Hf3O (P6322, hexagonal) / SG4 / volume 16.7 Å³/atom
Ta7Mo (Cmmm, orthorhombic) / DFT (r2SCAN) / volume 17.8 Å³/atom
La7YO12 (Pm, monoclinic) / DFT (PBEsol) / volume 15.1 Å³/atom
ordered In0.25Al0.75As0.75Sb0.25 (Cm, monoclinic) / hybrid DFT (HSE06) / volume 25.7 Å³/atom
Sc4HfRu (P4/mmm, tetragonal) / PET-OMAD-S (machine-learned potential) / volume 21.1 Å³/atom
Li2ZnSiSeSTe2 (P1, triclinic) / hybrid DFT (HSE06) / volume 24.4 Å³/atom
CsAg2Cl3 (Cmcm, orthorhombic) / DFT (PBEsol) / volume 29.3 Å³/atom
CoNiV4Se8 (P-1, triclinic) / MACE-MPA-0 (machine-learned potential) / volume 17.5 Å³/atom
Rb2SnZn2Te4 (C2/m, monoclinic) / DFT (r2SCAN) / volume 34.5 Å³/atom
MgAu2Ga (P63/mmc) / DFT (r2SCAN) / volume 18.1 Å³/atom [experiment: volume = 17.91 Å³/atom (297 K, diffraction)]
ordered K0.5Rb0.5Co2Se2 (Cmmm, orthorhombic) / MACE-MPA-0 (machine-learned potential) / volume 21.0 Å³/atom
Cd2SnSiAs4 (I-4) / PET-OMat-S (machine-learned potential) / volume 27.2 Å³/atom
BaPb4TeS4 (Imm2, orthorhombic) / PET-OMat-S (machine-learned potential) / volume 30.1 Å³/atom
Sr2ZnPBi (Cmc21, orthorhombic) / DFT (r2SCAN) / volume 29.2 Å³/atom
Y3PdIn5 (P-62m, hexagonal) / DFT (r2SCAN) / volume 24.0 Å³/atom
Cu6ZnO8 (Fm-3m, cubic) / GAM / volume 13.3 Å³/atom
Rb2NbO3F (I4mm) / hybrid DFT (HSE06) / volume 16.7 Å³/atom
Ca2V2O7 (C2/m, monoclinic) / DFT (PBEsol) / volume 14.5 Å³/atom
Pb3Hg3SeTe4S (Cm, monoclinic) / DFT (PBEsol) / volume 33.0 Å³/atom
V3Rh5 (Amm2, orthorhombic) / DFT (r2SCAN) / volume 13.5 Å³/atom
La2CoPtGe4 (Amm2) / DFT (PBEsol) / volume 19.6 Å³/atom
SrMg2As2 (P-3m1) / BEEF-vdW / volume 25.7 Å³/atom
HfMo2O8 (C2/m) / PET-MAD-S 1.6+D3(BJ) (machine-learned potential) / volume 14.6 Å³/atom
TaVNi6 (Pmm2, orthorhombic) / DFT (PBEsol) / volume 11.4 Å³/atom